DFT results

PET-OMAD-S (machine-learned potential) predicts that MgHf<sub>2</sub> [C2/m] has a mean atomic volume of 22.0 Å³/atom.

TM gives TiNbGe<sub>4</sub> [F222] a mean atomic volume of 15.6 Å³/atom.

HSEsol predicts that W<sub>2</sub>Ti<sub>2</sub>GeSi<sub>7</sub> [P4mm] has a mean atomic volume of 13.6 Å³/atom.

DFT (PBEsol) predicts that TiHfTaGe6 [P2] (at 1.5 GPa) has a mean atomic volume of 16.0 Å³/atom.

BEEF-vdW predicts that K<sub>2</sub>LiScBr<sub>6</sub> [I4/m] has a mean atomic volume of 31.1 Å³/atom.

MACE-MPA-0 (machine-learned potential) gives InAu<sub>2</sub>Sb [Pm] (-1.5% uniaxial strain along [010]) a mean atomic volume of 22.7 Å³/atom.

PET-OMAD-S (machine-learned potential) gives BaMoSe<sub>4</sub> [I4<sub>1</sub>/a] a mean atomic volume of 30.4 Å³/atom.

PET-OMAD-S (machine-learned potential) predicts that stannite copper zinc tin sulfide has a mean atomic volume of 19.4 Å³/atom. Experiment gives Cu2ZnSnS4 (I-4) a volume of 20.02 Å³/atom (293 K, diffraction).

DFT (PBEsol) gives KNaTe [P-62m] a mean atomic volume of 33.2 Å³/atom. When KNaTe (Pnma) is measured, the volume is 33.78 Å³/atom (diffraction).

DFT (PBEsol) predicts that Al<sub>2</sub>BiSbTe<sub>4</sub> [P2/m] (at 1 GPa) has a mean atomic volume of 26.6 Å³/atom.

DFT (PBEsol) predicts that BaNbP<sub>2</sub>O<sub>8</sub> [C2/m] (+0.75% uniaxial strain along [100]) has a mean atomic volume of 14.5 Å³/atom.

MACE-MPA-0 (machine-learned potential) gives AlB6N4P3 [R3m] a mean atomic volume of 8.9 Å³/atom.

r2SCAN+SOC predicts that Y<sub>3</sub>ZnAl<sub>3</sub>Si<sub>2</sub> [P-62m] has a mean atomic volume of 19.5 Å³/atom.

hybrid DFT (HSE06) predicts that Zn<sub>2</sub>Sn<sub>2</sub>S<sub>3</sub>Se [Cm] has a mean atomic volume of 25.3 Å³/atom.

TM predicts that Rb<sub>4</sub>CsH<sub>5</sub> [R-3m] has a mean atomic volume of 26.9 Å³/atom.

DFT (PBEsol) gives WIr [P4/mmm] a mean atomic volume of 14.8 Å³/atom. As measured, WIr (Pmma) has a volume of 14.78 Å³/atom (diffraction).